Computed values

- TlPb2SbO4 in Pmm2: r2SCAN+rVV10 volume 19.4 Å³ per atom
- Ta2Hf3Ca2O13 in P-1, triclinic: DFT (r2SCAN) volume 12.7 Å³ per atom
- vanadium monoxide (VO) in Cmc21, orthorhombic: r2SCAN+U+rVV10 volume 10.0 Å³ per atom; vs expt.: VO (Fm-3m): volume = 8.57 Å³/atom (diffraction)
- VKO2 in I-42d, tetragonal: r2SCAN+U volume 15.7 Å³ per atom
- CrFeY3N5 in Imm2, orthorhombic: DFT (r2SCAN) volume 12.4 Å³ per atom
- Sn3Gd2Ba2Te8 in P2, monoclinic: r2SCAN+rVV10 volume 36.3 Å³ per atom
- Si7B6O23 in Ima2, orthorhombic: DFT (r2SCAN) volume 23.9 Å³ per atom
- double perovskite MoNiBa2O6: r2SCAN+rVV10 volume 12.9 Å³ per atom; vs expt.: volume = 13.03 Å³/atom (diffraction)
- Fe2CsP5O16 in Pc, monoclinic: r2SCAN+U volume 14.2 Å³ per atom
- RuMnBaP2 in P4/nmm, tetragonal: DFT (r2SCAN) volume 20.6 Å³ per atom
- Fe3Mg4O7 in R3, rhombohedral: r2SCAN+rVV10 volume 9.4 Å³ per atom
- RhCaSi in P4/nmm, tetragonal, ISPIN = 1: DFT (r2SCAN) volume 19.5 Å³ per atom